Computed values

1. SnSi3O8 (Fmm2, no. 42), at 3 GPa: PBE distance from oxygen to the furthest atom in its first coordination sphere 1.635 angstrom, relative change in volume ΔV/V_0 -3.174 %
2. HfZr3O8 (Pmmm, no. 47), at 9 GPa: optB86b-vdW (remark: doubtful) hole effective mass (harmonic mean over directions) 0.711 m_0
3. TaWSe4 (P-6m2): r2SCAN (remark: doubtful: it includes the strain energy of another functional's geometry) heat of formation -0.73 eV per atom
4. PdAgCuBi (P3m1, no. 156), on the lattice of PdAgCuIn: LAK (remark: doubtful) mean magnitude of the group velocity on the Fermi surface 8.724 10⁵ m/s
5. Mo4S5Se3 (Pm, no. 6), -1.6% biaxial strain in the (001) plane: PBE+D3(BJ) distance from selenium to the furthest atom in its first coordination sphere 2.522 angstrom, perpendicular strain ε_⊥ along the (001) normal 0.620 %
6. Co3Ag (Imm2, no. 44), +4.5% shear strain between [001] and [010]: WC magnetization M 1.24 μ_B/atom
7. VWN2 (Pmm2, no. 25), +0.8% biaxial strain in the (001) plane: PBEsol average volume per atom 9.4 Å^3/atom
8. CaF2 (Fm-3m): PBE average volume per atom 13.9 Å^3/atom [experiment: volume = 13.59 Å³/atom (298 K, diffraction)]
9. W4Se7Te (Cm, no. 8), -2.4% biaxial strain in the (100) plane: PBE+D3(BJ) (remark: doubtful) m_e* 0.40 m_0
10. GeMoP2F4 (Amm2): PET-MAD-S 1.6+D3(BJ) (machine-learned potential) lowest zone-centre optic mode frequency (negative when imaginary) -88.12 cm⁻¹
11. MgZnO2 (R3m, no. 160), -0.75% biaxial strain in the (10-10) plane: PET-OMAD-S (machine-learned potential) average volume per atom 11.8 Å^3/atom
12. HfOS (P213): PET-OMAD-S (machine-learned potential) G_H 57.40 GPa, Young's modulus (Voigt–Reuss–Hill average) 151.8 GPa, elastic tensor component C11 213.5 GPa, elastic tensor component C12 106.8 GPa, elastic tensor component C44 60.29 GPa, VRH Poisson's ratio 0.322
13. GeSiC2 (R3m, no. 160): PBE0@PBE theoretical energy band gap 2.89 eV
14. MnSnO3 (R3c): r2SCAN (remark: not the ground state) maximum site-projected spin moment 4.519 Bohr magnetons
15. In2PAs (Pmn21): HSEsol theoretical energy band gap 0.83 eV
16. SnGe4Si (C2, no. 5): GFN1-xTB (tight binding) bulk modulus 52 GPa